With optB88-vdW, we obtain for a two-dimensional (2D) nanosheet of ZrSSe a m_h* (harmonic average over directions) of 0.213 m0.

With GGA-PBEsol, we obtain for Ba2PbHfO6 in Fm-3m (on the lattice of Ba2PbTiO6) a lowest zone-center optical phonon frequency (negative if imaginary) of -116.9 cm^-1.

Calculations on La3Ti2N3O4 in I-4m2 (-1.5% axial strain in the [001] direction) with PBEsol0 yield a calculated bandgap of 2.9 eV.

Calculations on CaAgGaSb2 in P3m1 ((0001)-plane biaxial strain: +2%, cell clamped out of plane) with MACE-MPA-0 (machine-learned potential) yield a strain energy of 6.507 meV per atom and a direction-averaged in-plane stress σ_ip (positive for tension) of 1.798 GPa.

Calculations on Ag2In2SeTe3 in Pm (Pm order with 50% unlike pairs) with GGA-PBEsol yield a mean density of states in a window of roughly ±0.4 eV centred on E_F of 0.199 states/eV per atom and a relative energy vs. C2 ordering of 52.17 meV per atom.

With DFT-LDA, we obtain for 1T-hafnium(IV) sulfide in P-3m1 (biaxially strained by +1% in the (0001) plane) (remark: without LO-TO splitting) a highest optical phonon frequency at Γ of 329 cm^-1. In the lab, unstrained HfS2 (P-3m1) shows a highest zone-centre phonon of 336 cm⁻¹ (single crystal, Raman scattering).

With GGA-PBE, we obtain for TiVC2 in R-3m a lattice constant a of 3.000 Å, a c-axis length of 14.74 Å, a D_calc of 5.325 g cm⁻³ and a mean nearest-neighbour distance of 2.112 Å.

With GGA-PBEsol, we obtain for LaBi2 in Cmce (-1% biaxial strain in the (010) plane) a d_max from La to its first coordination shell of 3.508 Å and a lattice strain perpendicular to the (010) planes of 0.516 %.

Calculations on AgPd2AuIn2 in P3m1 (biaxially strained by -0.8% in the (11-20) plane) with GGA-PBEsol yield a lattice constant a of 4.548 Å, a c-axis length of 5.625 Å, a D_calc of 12.21 g cm⁻³, a mean nearest-neighbour distance of 2.751 Å, a smallest first-neighbour distance of silver of 2.737 Å and a d_max from Ag to its first coordination shell of 3.359 Å.

With DFT-LDA, we obtain for rubidium trifluorocadmate in Pm-3m an average electron effective mass of 0.42 m0.

Calculations on Pb2TiSnO6 in P4/mmm with GGA-PBE (remark: doubtful: it includes the strain energy of another functional's geometry) yield a ΔH_f of -1.7 eV atom⁻¹.

Calculations on Al3GaP4 in P-43m (biaxially strained by +0.8% in the (111) plane) with HSE06@PBE yield a calculated bandgap of 2.3 eV.

With WC, we obtain for HfVMo2N4 in Pmm2 a calculated bandgap of 0.0 eV.

Calculations on Ca6PAs3 in R-3m with DFT-LDA yield a lowest zone-center optical phonon frequency (negative if imaginary) of 30.36 cm^-1.

Calculations on K2ClBr in P4/mmm (at 3 gigapascals) with SCAN yield a m_h* (harmonic average over directions) of 1.214 m0.

Calculations on Pd2ZnBi in Fm-3m (keeping the Pd2AgBi lattice) with GGA-PBEsol yield a mean density of states in a window of roughly ±0.2 eV centred on E_F of 0.291 states/eV per atom, an avg. Fermi velocity v_F of 7.760 10⁵ m/s, a Hill shear modulus of 5.33 GPa, a polycrystalline Young's modulus (Hill) of 15.73 GPa, an elastic stiffness constant C11 of 124.9 GPa and an elastic stiffness constant C12 of 102.5 GPa.

Calculations on GeTi3O8 in C2/m with r²SCAN yield a bulk elastic modulus of 239 GPa.

Calculations on Cd2Zn2Se2TeS in P3m1 with r2SCANh yield a calculated bandgap of 0.9 eV.

Calculations on Ag2Cu2Al3 in I4mm with SevenNet-l3i5 (machine-learned potential) (remark: doubtful: it relaxed to a cell whose proportions differ from the given one's by over 8%) yield a lowest zone-center optical phonon frequency (negative if imaginary) of 59.59 cm^-1.

With GGA-PBE, we obtain for InGaAl2O6 in R3 (biaxially strained by +1.6% in the (0001) plane) a strain energy of 6.803 meV per atom and a direction-averaged in-plane stress σ_ip (positive for tension) of 6.968 GPa.

With r²SCAN, we obtain for cubic dititanium carbide (biaxially strained by -1.5% in the (001) plane) a D_calc of 4.514 g cm⁻³, a mean nearest-neighbour distance of 2.093 Å, a smallest first-neighbour distance of carbon of 2.093 Å, a d_max from C to its first coordination shell of 2.116 Å and a lattice strain perpendicular to the (001) planes of 1.775 %.

With HSE06@PBE, we obtain for Li2BiCl5 in I4/m a calculated lowest direct band-gap energy E_dir of 3.055 eV.

With PBE+D3(BJ), we obtain for AsSb3SeTe5 in Cm a D_calc of 6.570 g cm⁻³, a mean nearest-neighbour distance of 2.803 Å, a lattice constant a of 14.95 Å, a cell length b of 4.124 Å, a c-axis length of 9.510 Å and an angle β between the conventional lattice vectors a and c of 93.83 °.

With DFT-LDA, we obtain for Pb2SnI6 in P-3m1 a calculated bandgap of 1.8 eV.

Calculations on In3Au5O4 in Cm with rev-vdW-DF2 yield a volume of 19 Å^3/atom.

Calculations on ZrSiC2 in P3m1 (biaxially strained by +0.8% in the (0001) plane) with r²SCAN yield an average electron effective mass of 0.76 m0.

With HSE, we obtain for HfTi2VO8 in P2 (biaxially strained by +0.8% in the (010) plane) a largest atomic spin magnetic moment of 0.774 Bohr magnetons.

Calculations on SiGe in C2/c (at 0.5 gigapascals) with GFN1-xTB (tight binding) yield a m_h* (harmonic average over directions) of 0.180 m0.

With PBE+U, we obtain for wolframite-type MnReO4 a net magnetization of 0.0 μ_B/atom.

Calculations on vanadium diphosphide in P6/mmm with GGA-PBEsol yield a calculated bandgap of 0.0 eV.

Calculations on Li3BiO4 in Pmn21 with BLYP yield a volume of 13 Å^3/atom.

With GGA-PBE, we obtain for indium(II) telluride-I (+4.5% shear, axes [100] and [001]) a strain energy of 2.529 meV per atom and a shear component of the stress tensor of 0.532 GPa.